Calculations on rhombohedral B4C with HSE06 yield a static εr of 8.1. In the lab, B4C (R-3m) shows a static permittivity of 10 (rhombohedral).
Calculations on Cs2KMnF6 (space group Fm-3m) with vdW-DF2 yield a formation energy per atom of -3.03 eV atom⁻¹.
With HSEsol, we obtain for alpha-BeO a V/N of 6.7 Å3/atom. When it is measured, the volume is 6.90 Å³/atom (diffraction).
Calculations on Bi4O3(BO3)2 (space group P2_1/c) with HSEsol yield a formation energy per atom of -1.68 eV atom⁻¹.
Calculations on titanite (CaTiSiO5) (space group C2/c) with MS2 yield a formation energy per atom of -3.15 eV atom⁻¹. Experiment gives CaTiSiO5 (sphene) a formation enthalpy of -2603.3 kJ/mol, or -3.3727 eV/atom (298 K).
With B3LYP, we obtain for BaHo2ZnO5 (space group Pnma) a V/N of 14.1 Å3/atom. As measured, it has a volume of 13.85 Å³/atom (diffraction).
With LDA, we obtain for Li2SO4·H2O (space group P2_1) a static εr of 5.1. In the lab, Li2SO4·H2O (P21) shows a static permittivity of 5.6 (298 K, component 11).
With r2SCAN0, we obtain for hexagonal perovskite Ba5Nb4O15 (remark: of the electrons alone, at long wavelengths) an index of refraction (n) of 2.04 and a n_max − n_min of 0.113.
With LDA, we obtain for MnPd (space group Pm-3m) a formation energy per atom of -0.06 eV atom⁻¹.
With r2SCANh, we obtain for xenotime HoPO4 (remark: the highest polar mode's) a frequency of the q = 0 transverse optical mode of 1079 cm^-1.
Calculations on CsBi3Se5 (space group Pnma) with r2SCAN-L yield a formation energy per atom of -0.67 eV atom⁻¹.
Calculations on RuIn3 (space group P42/mnm) with r2SCAN0 yield a calculated band-gap energy of 1.28 eV.